We ran revPBE+D3 on C-type gadolinium oxide and found that its cell volume per atom is 15.7 Å³ per atom. In the lab, it shows a volume of 15.70 Å³/atom (diffraction).
When alpha-Bi₂O₂(SeO₃) is calculated with PBE+D3, the cell volume per atom is 16.1 Å³ per atom. As measured, it has a volume of 15.91 Å³/atom (293 K, diffraction).
When B2 YAg is calculated with PET-OMATPES (a learned potential that was trained on r2SCAN), at its own relaxed structure and not DFT's, the cell volume per atom is 23.8 Å³ per atom. Experiment gives YAg (Pm-3m) a volume of 23.52 Å³/atom (diffraction).
When Pb (Fm-3m) is calculated with vdW-DF2, the cell volume per atom is 35.9 Å³ per atom. Experiment gives it a volume of 30.33 Å³/atom (diffraction).
When tetragonal RuO₂ (ruthenium dioxide) (P4₂/mnm, tetragonal) is calculated with optB88-vdW, the cell volume per atom is 10.6 Å³ per atom. Experiment gives it a volume of 10.46 Å³/atom (diffraction).
When Sr3Cu2Sc2O5S2 (I4/mmm) is calculated with LAK, the cell volume per atom is 15.8 Å³ per atom. Experiment gives it a volume of 15.42 Å³/atom (diffraction).
We ran SCAN on tetragonal ErPO₄ (erbium phosphate) (I4₁/amd, tetragonal) and found that its cell volume per atom is 11.5 Å³ per atom. Experimentally, it has a volume of 11.73 Å³/atom (diffraction).
We ran rVV10 on B2 YIr (Pm-3m) and found that its cell volume per atom is 20.7 Å³ per atom. Measurements on it find a volume of 19.65 Å³/atom (diffraction).
We ran optB88-vdW on triclinic K₂B₄O₇ (potassium tetraborate) (P1̄, triclinic) and found that its cell volume per atom is 11.9 Å³ per atom. Experimentally, it has a volume of 11.92 Å³/atom (diffraction).
We ran HSEsol on dimorphite (As4S3) (Pnma) and found that its cell volume per atom is 27.2 Å³ per atom. Experiment gives As4S3 (Pnma) a volume of 26.28 Å³/atom (diffraction).
When wolframite-type iron tungstate is calculated with DFT (PBE), the cell volume per atom is 11.2 Å³ per atom. Experiment gives it a volume of 11.26 Å³/atom (diffraction).
When cubic Li₂O (lithium oxide) (Fm3̄m, cubic) is calculated with HSEsol, the cell volume per atom is 7.8 Å³ per atom. As measured, Li2O (Fm-3m) has a volume of 8.18 Å³/atom (diffraction).